Simulation summary

| Crystal | Symmetry | Case | Functional | Remark | Result | experimental value |
|---|---|---|---|---|---|---|
| Pb5S2SeTe2 | I4mm, No. 107 | under 6 GPa pressure | optB88-vdW | doubtful: the gap is so narrow that the bands may be crossed or inverted | calculated band gap 0.0 eV | - |
| Ba2SrV2O8 | R-3m | - | GGA-PBEsol | - | heat of formation -3.0 eV/atom | - |
| Al3B3N4As2 | P3m1, No. 156 | in the unit cell of Al3B3N4P2 | r2SCAN+rVV10 | doubtful: the average over energy may be far from the value at the Fermi level itself, and can even change the other way | density of states within about 0.4 eV of the Fermi energy 0.088 states/eV per atom | - |
| palladium monoselenide | R-3m, No. 166 | - | rVV10 | - | density of states within about 0.2 eV of the Fermi energy 0.614 states/eV per atom; average v_F 6.026 10⁵ m/s | - |
| Hf3Mo2C2N3 | R3m | - | HSE | - | calculated band gap 0.0 eV | - |
| LaCoAuGa2 | P4/nmm | - | HSE | - | calculated band gap 0.0 eV | - |
| cubic double perovskite TaCrSr2O6 | - | alternating spin-up and spin-down (111) planes | HLE17 | - | maximum local spin moment 2.902 μB | - |
| AlPS2Se2 | P1, No. 1 | - | HSE | - | calculated band gap 2.8 eV | - |
| uranium monobismuthide | Fm-3m, No. 225 | - | HSE | - | volume 35 Å³/atom | volume = 32.22 Å³/atom (diffraction) |
| tungsten(IV) sulfide | P-6m2, No. 187 | +0.75% biaxial strain parallel to (0001) | CHGNet 0.3.0+D3(BJ) (machine-learned potential) | - | strain energy per atom 1.379 meV/atom; mean in-plane normal stress in the tension-positive convention 1.660 GPa | - |
| Hg2CdMgSe4 | P3m1, No. 156 | - | HSE | - | calculated minimum direct energy gap 0.573 eV | - |
| Nb2WGe2Si4 | C2/m, No. 12 | uniaxial strain ε = +3% along [001] | GGA-PBEsol | - | volume 15 Å³/atom | - |
| AgPt6Hf | Amm2, No. 38 | - | MACE-MPA-0 (machine-learned potential) | - | heat of formation -0.6 eV/atom | - |
| cubic lead hafnium oxide | - | - | r²SCAN | doubtful | hole effective mass (harmonic mean over directions) 0.503 mₑ | - |
| V5Nb | P-3m1, No. 164 | - | vdW-DF2 | - | density of states within about 0.2 eV of the Fermi energy 1.700 states/eV per atom | - |
| ordered SnSe0.5S1.5 | Pmc21, No. 26 | in the unit cell of Pb2SeS3 | r²SCAN | - | density of states within about 0.4 eV of the Fermi energy 0.047 states/eV per atom | - |